formula	symmetry	case	lab value	method	remark	result
Tl4AsF	R-3m	-	-	GGA-PBEsol	-	cell parameter a 5.359 Å; c-axis length 18.47 Å; mass per unit volume 9.885 g/cc; average nearest-neighbor distance ⟨d_NN⟩ 2.690 Å; shortest center-to-vertex distance in the Tl coordination polyhedron 2.467 Å; distance from Tl to its farthest first-shell neighbor 3.112 Å
In₅Sb₃As₂	I4̄m2, no. 119	-1.5% biaxial strain parallel to (001)	-	GGA-PBE	-	cell parameter a 4.516 Å; c-axis length 32.58 Å; mass per unit volume 5.445 g/cc; average nearest-neighbor distance ⟨d_NN⟩ 2.761 Å; shortest center-to-vertex distance in the Sb coordination polyhedron 2.834 Å; distance from Sb to its farthest first-shell neighbor 2.836 Å
α-Ge₃N₄	-	+2% biaxial strain parallel to (0001)	-	r²SCAN	-	strain energy per atom 10.76 meV/atom; avg. in-plane stress (+ = tension) 7.221 GPa
BaS	F4̄3m, no. 216	-	BaS (Fm-3m): highest zone-centre phonon = 150 cm⁻¹ (infrared reflection TO mode)	LDA	without LO-TO splitting	highest optical phonon frequency at Γ 203 cm-1
2H-SiC	-	+1.5% biaxial strain parallel to (0001)	-	r²SCAN	-	strain perpendicular to the (0001) plane -0.246 %
ScLaO₃	R3c, no. 161	-	ScLaO3 (Pnma): band gap = 6.0 eV (onset of optical conductivity)	GGA-PBE	-	computed band gap 4.20 eV
orthorhombic PtSi	-	-	volume = 14.95 Å³/atom (diffraction)	GGA-PBE	-	mean atomic volume 15.4 Å³ per atom
alpha-MoTe₂	-	-	-	LDA	-	lowest ω_opt(Γ) (< 0 if imaginary) 30.03 cm-1
Ga₄AsSb₃	Amm2, no. 38	+1% [010] uniaxial strain	-	GGA-PBE	-	distance from As to its farthest first-shell neighbor 2.586 Å; average transverse strain -0.221 %
Hf₂Zr₃O₁₀	I4/mmm, no. 139	-	-	GGA-PBE	-	electron band mass 0.90 m₀
SnSiS₂Se₂	-	two-dimensional crystal	-	LDA	doubtful: the gap is so narrow that the bands may be crossed or inverted	computed band gap 0.10 eV
TaAsCl	P3̄m1, no. 164	-	-	LDA	doubtful: it includes the strain energy of another functional's geometry	E − E(P6̄m2 order, 33% unlike pairs) -9.539 meV/atom
Ru2Br3I3	Amm2	+1.6% biaxial strain in the (100) plane	-	GGA-PBE	-	N(E) within ~0.2 eV of E_F 0.787 states/eV per atom
C	-	two-dimensional crystal, ε_biax = +3% in plane	-	LCBOP (force field)	-	strain energy per atom 52.86 meV/atom; mean in-plane 2D stress (positive = tensile) 9.856 N/m
ZnZrI₆	R3, no. 146	-	-	PBE+D3(BJ)	-	formation energy -1.06 eV per atom
SnGeSi	C2/m, no. 12	-	-	PET-OMat-S (machine-learned potential)	-	mean atomic volume 26.2 Å³ per atom
Cd₄SeTe₃	P3m1, no. 156	+2% biaxial strain parallel to (0001)	-	MACE-MPA-0 (machine-learned potential)	-	mean atomic volume 36.1 Å³ per atom
In₄Se₃S	Pm3̄m, no. 221	-	-	PET-OMat-S (machine-learned potential)	-	mean atomic volume 25.3 Å³ per atom
RuNiAl₃	I4mm, no. 107	-	-	PW91	-	N(E) within ~0.2 eV of E_F 0.319 states/eV per atom
ScInN₂	P4/mmm, no. 123	-	-	GW (G₀W₀@PBE)	-	computed direct band gap 1.530 eV
Na₃NbO₈	I4̄2m, no. 121	-	-	HSE06@PBE	-	computed direct band gap 5.074 eV
cubic HfO₂	-	pressure: 6 GPa	HfO2 (phase not stated) at ambient pressure: band gap = 5.8 eV	GGA-PBEsol	-	computed band gap 3.74 eV
Fe₃Co₂	Fmmm, no. 69	+2% (100) biaxial strain, out-of-plane dimension fixed	-	MEAM (force field)	-	strain energy per atom 11.15 meV/atom; avg. in-plane stress (+ = tension) 7.430 GPa
PbSi₃C₄	Amm2, no. 38	Imm2 configuration	-	PET-OMAD-S (machine-learned potential)	-	formation energy 0.35 eV per atom
LaOs4Sb12	Im-3	at 8 GPa	LaOs4Sb12 (filled skutterudite, Im-3) at ambient pressure: band gap = 0 eV (a metal, no gap)	LDA (VWN)	-	computed band gap 0.00 eV
ScInAlN3	I4mm	+0.5% biaxial strain in the (001) plane	-	PET-OMat-S (machine-learned potential)	-	mean atomic volume 11.3 Å³ per atom
Al₅B₂P₇	Imm2, no. 44	+1.5% biaxial strain parallel to (001)	-	GGA-PBEsol	-	distance from B to its farthest first-shell neighbor 2.135 Å; strain perpendicular to the (001) plane -1.263 %
ThTe₂I₂	-	two-dimensional crystal	-	PET-OMat-S (machine-learned potential)	-	lowest ω_opt(Γ) (< 0 if imaginary) 27.23 cm-1
HgZnSSe	R3m	+3% biaxial strain in the (0001) plane	-	LDA	-	lowest ω_opt(Γ) (< 0 if imaginary) 34.14 cm-1
Cd₅SeTe₄	I4̄, no. 82	uniaxially strained by +4.5% along [110], zero transverse strain	-	GGA-PBEsol	-	average nearest-neighbor distance ⟨d_NN⟩ 2.757 Å; shortest center-to-vertex distance in the Te coordination polyhedron 2.824 Å; distance from Te to its farthest first-shell neighbor 2.857 Å
TiHfO₄	Cmmm, no. 65	+1.6% biaxial strain parallel to (001)	TiHfO4 (orthorhombic, Pbcn): optical gap = 3.42 eV (film, as deposited, indirect allowed transition, XPS Hf:Ti 0.48:0.52, optical absorption)	GW (G₀W₀@PBE)	-	computed band gap 3.71 eV
wurtzite InAs	P63mc	-	InAs (F-43m): Young's modulus = 74 GPa; InAs (zincblende, F-43m): shear modulus = 31.4 GPa (isotropic polycrystal average)	SevenNet-0 (machine-learned potential)	-	Hill-averaged shear modulus G_H 16.25 GPa; polycrystalline Young's modulus (Hill) 42.90 GPa; c11 62.61 GPa; c12 30.43 GPa; c13 26.93 GPa; c33 64.33 GPa